Simulation summary

Crystal; Space group; Case; Theory; Result; measured
Ba2SrPbSe4; P2/m; (001) in-plane biaxial strain of +1.5%; LDA; theoretical smallest direct gap 2.228 eV; -
SbBr3 (antimony(III) bromide); P-1; at p = 1 GPa; HSE06+D3(BJ); theoretical smallest direct gap 3.254 eV; -
Sr2PbSnO6; P21/c; at p = 8 GPa; HSE12; theoretical smallest direct gap 3.168 eV; -
ScCuSSe; P3m1; -; MS1; theoretical smallest direct gap 1.567 eV; -
Sn3TeSe8; R-3m; -; HISS; theoretical smallest direct gap 1.420 eV; -
rutile GeO2; P42/mnm; -; HSE06; "theoretical smallest direct gap 3.820 eV; relative energy vs. the Pa-3 polymorph -249.3 meV atom⁻¹"; band gap 4.68 eV (rutile, 10 K, optical absorption)
CsAsS2; Cm; -; PBEsol; theoretical smallest direct gap 1.413 eV; -
Al5P4Sb; I-4; -4.5% biaxial strain in the (001) plane, other dimensions held; B1WC; theoretical smallest direct gap 2.039 eV; -
zinc-blende magnesium telluride; -; constrained to the MnTe lattice; SCAN; theoretical smallest direct gap 3.297 eV; unstrained MgTe (F-43m): band gap 3.5 eV (quoted in the Experimental column of Table 1)
Ga5P4Sb; I-4m2; -; GW (G0W0 from r2SCAN); theoretical smallest direct gap 1.561 eV; -
Cs2AgBr; P4/mmm; constrained to the Cs2AgI lattice; GW (G0W0 from r2SCAN); theoretical smallest direct gap 3.104 eV; -
CdTiSeO6; P312; on the lattice of CdTiTeO6; GW (G0W0 from r2SCAN); theoretical smallest direct gap 3.388 eV; -